First-principles data

tetragonal In2AlAs3 [I-4m2]; PBE0@PBE; theoretical band gap 1.49 eV
orthorhombic GaAlO3 [Pmn21], +1% (001) biaxial strain, out-of-plane dimension fixed; HSE06@PBE; theoretical band gap 4.31 eV [experiment: GaAlO3 (alloy, R-3c): band gap 6.45 eV (film, XPS energy-loss onset)]
orthorhombic ordered Ti0.5Hf0.5Si0.5Ge0.5 [Pmmm]; WC; theoretical band gap 0.00 eV
tetragonal ordered InP0.5As0.5 [P-4m2], (001) plane strained biaxially by -1.5%; PBE; theoretical band gap 0.00 eV
paraelectric antimony sulfide iodide; r²SCAN+rVV10; theoretical band gap 1.88 eV [experiment: band gap 1.89 eV (paraelectric orthorhombic Pnma, single crystal, 300 K, optical absorption spectroscopy)]
monoclinic ordered In0.5Ga0.5AlO3 [Cm], [001]–[010] shear strain: +2.25%; PBEsol; theoretical band gap 2.13 eV
cubic titania [Fm-3m]; MS2; theoretical band gap 1.61 eV [experiment: TiO2 (anatase, I41/amd): band gap 3.2 eV (bulk)]
rutile SnO2 [P42/mnm]; RPBE; theoretical band gap 0.52 eV [experiment: band gap 3.5 eV (n-type electrode)]
tetragonal CsLiWO4 (caesium lithium tungstate) [I-4]; HSE06@PBE; theoretical band gap 6.18 eV
Li2AuF5 [Cmcm]; HSE06@PBE; theoretical band gap 3.19 eV
hexagonal AlB5N6 [P-62m], +1.5% strain applied along the [1-100] axis; GFN1-xTB (tight binding); theoretical band gap 2.20 eV
trigonal In2BAsSb2 [P3m1]; HSE06; theoretical band gap 0.00 eV